Computed values

* BiAsSe$_{3}$ (R3m): HSE calculated least direct gap 0.57 eV, calculated band gap with spin-orbit coupling 0.27 eV
* ScSbSe$_{3}$ (P2$_{1}$/m): HSE calculated least direct gap 1.49 eV
* TbRhO3 (Pnma): HSE (remark: 4f levels left out) calculated least direct gap 2.58 eV
* zinc telluride (ZnTe): HSE calculated least direct gap 2.15 eV, calculated band gap with spin-orbit coupling 1.85 eV, density 5.52 g/cm³, energy above competing phases -417 meV/atom; vs measured: band gap 2.3 eV (300 K), density 5.7 g/cm³ (300 K)
* α-Zn3(PO4)2 (C2/c): HSE calculated least direct gap 5.52 eV, density 3.69 g/cm³, energy above competing phases -41 meV/atom; vs measured: density 3.83 g/cm³ (monoclinic)
* Mg4ZnSe5 (Cmc21): HSE calculated least direct gap 3.38 eV
* cubic barium calcium tungstate: PBE0 calculated least direct gap 5.12 eV, density 6.67 g/cm³, energy above competing phases -63 meV/atom; vs measured: Ba2CaWO6 (I4/m): optical gap 3.6 eV (at room temperature, from the onset of optical absorption)
* calcium tellurite (CaTeO$_{3}$) (P2$_{1}$): HSE calculated least direct gap 4.14 eV, calculated band gap with spin-orbit coupling 4.14 eV
* Mg$_{6}$Se$_{5}$S (C2/m): HSE calculated least direct gap 2.88 eV, density 3.98 g/cm³, energy above competing phases 20 meV/atom
* Ra3Zr2O7 (I4/mmm): HSE calculated least direct gap 4.81 eV, calculated band gap with spin-orbit coupling 4.64 eV
* cesium thiocyanate (CsSCN) (Pnma): HSE calculated least direct gap 5.52 eV, calculated band gap with spin-orbit coupling 5.51 eV
* thallium bismuth selenide (TlBiSe$_{2}$) (R$\bar{3}$m): HSE calculated least direct gap 0.50 eV, calculated band gap with spin-orbit coupling 0.12 eV
* Sb$_{2}$SiTe$_{4}$ (R$\bar{3}$m): r²SCAN+rVV10 calculated least direct gap 0.23 eV
* Sn$_{4}$TiO$_{10}$ (P$\bar{1}$): HSE calculated least direct gap 3.68 eV, calculated band gap with spin-orbit coupling 3.69 eV
* nadorite (PbSbO$_{2}$Cl): r²SCAN+rVV10 calculated least direct gap 2.29 eV
* Ag2HgGeTe2Se2 (C2): HSE calculated least direct gap 0.56 eV